DFT results

[hybrid DFT (HSE06)] In4GaScAs6 [Pmm2]: calculated band gap = 1.02 eV
[hybrid DFT (HSE06)] ZnGa₂O₄ (zinc gallium oxide) [Cmcm]: calculated band gap = 3.63 eV
[ωB97X] C₁₀H₇As₃ [P1̄]: calculated band gap = 6.59 eV
[evGW0@r2SCAN] O2 S1 [Aea2], 0.5 GPa: calculated band gap = 7.14 eV
[HISS] CoPd2PtS6 [R-3], on the lattice of CoPd2PtSe6: calculated band gap = 0.00 eV
[hybrid DFT (HSE06)] MgGeP2 [P-4m2]: calculated band gap = 1.06 eV; vs measured: MgGeP2 (sphalerite, F-43m): band gap 2.0 eV
[DD-PBE0] Hf2 N2 Se1 [P6₃/mmc], +0.8% (0001) biaxial strain: calculated band gap = 1.23 eV
[CAM-B3LYP] famatinite-type In₃GaAs₄ [I4̄2m], +3% [001] uniaxial strain: calculated band gap = 2.40 eV; vs measured: unstrained In3GaAs4 (alloy, F-43m): band gap 0.57 eV (13 K, photoluminescence)